Computed values

- rock-salt TiC: r²SCANh G_iso 203 GPa, isotropic modulus of elasticity E 488 GPa, Poisson's ratio of a randomly oriented polycrystal 0.201, c11 545 GPa, c12 136 GPa, c13 136 GPa [measured: shear modulus = 186 GPa (face centered cubic), Young's modulus = 470 GPa (fcc), Poisson's ratio = 0.188 (298 K), C11 = 513 GPa (halite, single crystal), C12 = 113 GPa]
- SrMg₃SiN₄ [I4₁/a, #88]: MS2 formation enthalpy -1.0 eV atom⁻¹
- BiTeCl [P63mc]: optB86b-vdW lattice parameter a 4.258 Å, lattice parameter c 12.599 Å [measured: a = 4.245, c = 12.399 Å (hexagonal layered low-pressure phase, single crystal, single-crystal XRD)]
- ScSI [Pmmn], on the r2SCAN+rVV10 structure: r²SCAN with spin-orbit coupling calculated band-gap energy 1.9 eV